## Hf7CN6 [R-3m, rhombohedral]
WC results
calculated energy band gap: 0.00 eV

## zinc-blende CuCl, started as zinc blende
GW (G0W0 from PBE) results
calculated energy band gap: 1.69 eV
measured: band gap = 3.39 eV (γ)

## fluorite CdF2 [Fm-3m]
HSE06@PBE results
calculated energy band gap: 5.10 eV
measured: band gap = 7.8 eV (an indirect gap, at an unstated temperature)

## HfZr2GeO8 [Pmm2]
r2SCAN+rVV10 results
calculated energy band gap: 1.61 eV

## MgI2O6 [P21, monoclinic], +4.5% shear strain between [010] and [001]
HSE06@PBE results
calculated energy band gap: 4.79 eV

## MgSiN2 [P3m1, trigonal], on the lattice of MgGeN2
B3LYP results
calculated energy band gap: 2.64 eV
measured: unstrained MgSiN2 (wurtzite-type superstructure, orthorhombic, Pna21): band gap = 5.6 eV (powder, X-ray absorption and emission spectroscopy)

## HfSiO4 [Cmmm]
GW (G0W0 from PBE) results
calculated energy band gap: 3.67 eV
measured: HfSiO4 (amorphous): band gap = 6.0 eV

## Pb2ZrTiO6 [Pmm2, orthorhombic], +1.5% biaxial strain in the (010) plane
PBE0 results
calculated energy band gap: 4.08 eV

## ZnPdO2 [Pmna]
PBE results
calculated energy band gap: 0.90 eV

## SnSSe, freestanding sheet
PBEsol+D3(BJ) results
calculated energy band gap: 0.90 eV

## InGaNSb [P3m1, trigonal], -2% biaxial strain in the (0001) plane
PBEsol results
calculated energy band gap: 0.00 eV

## B3 ZnO
HSE06 results
calculated energy band gap: 2.39 eV
measured: band gap = 3.27 eV (zinc blende)

## Nb2W2Mo [Cm, monoclinic], +3% biaxial strain in the (001) plane
LDA results
calculated energy band gap: 0.00 eV

## Cs2ClBr [P4/mmm, tetragonal], +3.6% biaxial strain in the (001) plane, other dimensions held
LDA results
calculated energy band gap: 4.50 eV

## MnP-type FeAs, +1.5% biaxial strain in the (100) plane
LAK results
calculated energy band gap: 0.00 eV
measured: unstrained FeAs (Pnma): band gap = 0 eV (metallic, no gap)

## alpha-MgH2 [P42/mnm]
GW (G0W0 from PBE) results
calculated energy band gap: 5.79 eV

## ScInGaN3 [P3m1, trigonal], -1.6% biaxial strain in the (10-10) plane
HSE06 results
calculated energy band gap: 2.93 eV

## Ba2ZrSnO6 [P4/mmm], +0.5% uniaxial strain along [100]
rSCAN results
calculated energy band gap: 2.95 eV
measured: unstrained BaZr0.5Sn0.5O3 (alloy, Pm-3m): band gap = 4.2 eV (UV-vis diffuse reflectance at room temperature)

## HgZn7Te8 [Pm, monoclinic], +3% biaxial strain in the (010) plane
PBEsol results
calculated energy band gap: 0.41 eV

## awaruite (FeNi3), +2% biaxial strain in the (001) plane
LDA results
calculated energy band gap: 0.00 eV

## GaAl2AsSb2 [P3m1]
PBE results
remark: doubtful: the gap is so narrow that the bands may be crossed or inverted
calculated energy band gap: 0.06 eV

## MnCr2O4 [F-43m, cubic]
LDA results
calculated energy band gap: 0.19 eV
measured: MnCr2O4 (Fd-3m): band gap = 2.5 eV (single crystal, 10 K, optical conductivity onset from reflectivity)

## Si4CGe3 [Amm2], +3% uniaxial strain along [100]
TPSS results
calculated energy band gap: 0.00 eV

## PbSrCuO3 [Imm2, orthorhombic]
LDA results
calculated energy band gap: 0.00 eV